DFT results

formula, space group, system, experimental value, theory, result
Cd6SnS3Se4, Cm, +1% biaxial strain in the (001) plane, -, PBEsol, electronic DOS in a window of about ±0.4 eV centered on the Fermi energy 0.085 states/eV per atom; elastic strain energy 1.352 meV atom⁻¹; half-trace of the in-plane stress tensor (compression negative) 1.139 GPa
C10H10Fe, #14, P = 4 GPa, -, mBJ, calculated electronic band gap 3.60 eV
BiNiNO, #129, P = 12 GPa, -, r²SCAN, length of lattice vector a 3.672 Å; length of lattice vector c 7.301 Å; crystallographic density D_x 10.04 g/cm3; average nearest-neighbor distance 2.099 Å
In4Sb2Se9, #8, -, -, LDA, formation energy -0.46 eV/atom
NiAs-type AlAs, P63/mmc, -2% uniaxial strain along [0001], -, HSEsol+SOC, electronic DOS in a window of about ±0.2 eV centered on the Fermi energy 0.108 states/eV per atom; elastic strain energy 2.834 meV atom⁻¹; uniaxial stress σ (positive in tension) -3.037 GPa
cubic pyrochlore Ta2Ca2O7, -, uniaxial strain ε = -0.5% along [110], -, MVS, orientationally averaged effective hole mass (harmonic average) 1.706 m0
BaSbH, #1, -, -, SevenNet-0 (machine-learned potential), G_H 10.78 GPa; isotropic Young's modulus in the Voigt–Reuss–Hill (VRH) scheme 28.59 GPa; Poisson's ratio (Voigt–Reuss–Hill average) 0.326; longitudinal acoustic velocity (polycrystalline average) 2.930 km/s; polycrystalline shear wave velocity 1.488 km/s; Debye temperature from elastic constants 160.6 K
scrutinyite-type SnO2, -, -, "SnO2 (Pbcn): band gap = 3.74 eV (film, optical transmission)", r²SCAN, calculated smallest valence-to-conduction band gap at the same k-point 2.053 eV
Ga4Pd3CoSr2, #115, -, -, PBEsol+SOC, total magnetic moment per atom 0.06 Bohr magnetons per atom
YLa7O12, #6, "(001) biaxial strain, ε = +1.6%", -, HSE06, calculated electronic band gap 3.90 eV
BaNa4As2, #166, "+3% biaxial strain in (10-10), no Poisson relaxation", -, HLE16, calculated electronic band gap 1.18 eV
Ir3Mn, #221, -, -, r²SCAN, electronic DOS in a window of about ±0.2 eV centered on the Fermi energy 1.051 states/eV per atom; average electron speed at the Fermi level 3.646 10⁵ m/s; spin polarization P close to the Fermi level 64.19 %; largest single-site spin moment (m_max) 3.157 μB